rhombohedral barium chromate(V) (Ba3Cr2O8) (R-3m) by revPBE -> heat of formation -2.39 eV atom⁻¹
orthorhombic Ba2BiInS5 (Cmc21) by vdW-DF-cx -> volume 26.6 Å³ per atom; vs measured: volume = 27.36 Å³/atom (293 K, diffraction)
CrF3 (R-3c) by PBE0 -> heat of formation -3.06 eV atom⁻¹; vs measured: formation enthalpy = -265.2 kcal/mol (298 K)
jeppeite (potassium hexatitanate) by rVV10 -> volume 13.0 Å³ per atom; vs measured: volume = 12.73 Å³/atom (diffraction)
cubic Laves phase NdPt2 by rVV10 -> volume 20.4 Å³ per atom; vs measured: volume = 18.98 Å³/atom (diffraction)
α-SnSe (Pnma) by RPBE (remark: of the electrons alone, at long wavelengths) -> refractive index 3.50, Δn 0.407; vs measured: refractive index = 3.9 (orthorhombic distorted rock salt, 300 K)
cubic chromium(III) nitride by r2SCAN0 (remark: without LO-TO splitting) -> highest optical phonon frequency at Γ 446 1/cm; vs measured: CrN (Fm-3m): highest zone-centre phonon = 403 cm⁻¹ (film, 300 K, far-infrared ellipsometry)
orthorhombic YCu2 (Imma) by HSE06 hybrid DFT -> volume 18.2 Å³ per atom; vs measured: volume = 18.07 Å³/atom (diffraction)
CaZn2P2 (P-3m1) by rVV10 -> volume 19.5 Å³ per atom; vs measured: volume = 19.31 Å³/atom (diffraction)
hcp rhenium (P63/mmc) by rVV10 -> volume 15.4 Å³ per atom; vs measured: volume = 14.71 Å³/atom (diffraction)
Ba2B6O9(OH)4 (P21) by DFT-LDA -> a-axis lattice constant 6.663 Å, unit cell dimension b 8.602 Å, lattice parameter c 8.294 Å, unit cell parameter beta 100.71 °
AuCl3 (P21/c) by optB88-vdW -> volume 26.3 Å³ per atom; vs measured: volume = 26.81 Å³/atom (diffraction)
orpiment (As2S3) (P21/c) by HSE06 hybrid DFT -> heat of formation -0.15 eV atom⁻¹; vs measured: formation enthalpy = -91.61 kJ/mol (298 K, fluorine bomb calorimetry)
triclinic AgBiP2S6 (P-1) by HSEsol -> a-axis lattice constant 6.359 Å, unit cell dimension b 7.232 Å, lattice parameter c 9.680 Å, α 93.63 °, unit cell parameter beta 90.24 °, angle between the a and b axes 96.50 °; vs measured: a = 6.383, b = 7.144, c = 9.537 Å (single crystal, 298 K, single-crystal X-ray diffraction, on the paper's own axes)
rock-salt columbium carbide by DFT (PBEsol) -> long-wavelength transverse optical (TO) phonon frequency 541 1/cm; vs measured: zone-centre TO phonon = 17 THz (zone-centre optical mode, TO and LO not distinguished)
CsCl-type iron monoaluminide by DFT (PBEsol) -> a-axis lattice constant 2.846 Å; vs measured: a = 2.91 Å (B2)
monoclinic Cu6Sn5 by r2SCAN+D4 -> bulk modulus B0 98 GPa; vs measured: bulk modulus = 84.4 GPa (ultrasonic pulse-echo)
tetragonal triuranium silicide by PBE+D3 -> volume 18.4 Å³ per atom; vs measured: volume = 19.77 Å³/atom (diffraction)
monoclinic Tl2Hg3Se4 (C2/c) by r2SCAN meta-GGA -> calculated smallest direct band-gap energy Eg,dir 1.63 eV; vs measured: optical gap = 1.57 eV (at an unstated temperature)
Ba3NiTa2O9 (P-3m1) by r2SCAN+U -> m_spin(Ni) 1.74 μ_B
cubic bismuth silicon oxide (Bi12SiO20) (I23), on the r2SCAN structure by HSE06 hybrid DFT -> calculated smallest direct band-gap energy Eg,dir 3.92 eV
zinc-blende ZnS (F-43m) by HSEsol -> heat of formation -0.98 eV atom⁻¹; vs measured: formation enthalpy = -205.98 kJ/mol, or -1.0674 eV/atom (298 K, more stable of two crystalline forms)
orthorhombic BiMg2VO6 (Pnma) by DFT-LDA -> heat of formation -2.56 eV atom⁻¹
ICl (P21/c) by PET-MAD (a learned potential that was trained on r2SCAN), at its own relaxed structure and not DFT's -> heat of formation -0.20 eV atom⁻¹; vs measured: formation enthalpy = -0.183 eV/atom (α, 298 K)
orthorhombic Zn2PN3 (Cmc21), on the r2SCAN structure by LC-ωPBE -> calculated smallest direct band-gap energy Eg,dir 10.49 eV
RbPb2Cl5 (P21/c) by HSE06 hybrid DFT -> a-axis lattice constant 9.040 Å, unit cell dimension b 8.250 Å, lattice parameter c 12.730 Å, unit cell parameter beta 90.49 °
FeO (Fm-3m) by rev-vdW-DF2 (remark: in its own antiferromagnetic order) -> magnetic moment 0.00 μ_B/atom
monoclinic Nb3Se5Cl7 (P21/m) by rev-vdW-DF2 -> volume 24.8 Å³ per atom; vs measured: volume = 24.81 Å³/atom (diffraction)
rhombohedral NaInSe2 (R-3m), on the r2SCAN structure by QSGW with the vertex -> calculated Eg 2.41 eV
monoclinic CaCuP2O7 (P21/c) by r2SCAN+D4 -> a-axis lattice constant 5.209 Å, unit cell dimension b 8.007 Å, lattice parameter c 13.195 Å, unit cell parameter beta 111.97 °
cubic titanium(IV) bromide by DFT-LDA -> volume 30.7 Å³ per atom; vs measured: volume = 35.67 Å³/atom (diffraction)
Cs3Bi2I6Cl3 (P-3m1), on the r2SCAN+rVV10 structure by G0W0@HSE06 -> calculated Eg 3.56 eV; vs measured: band gap = 2.07 eV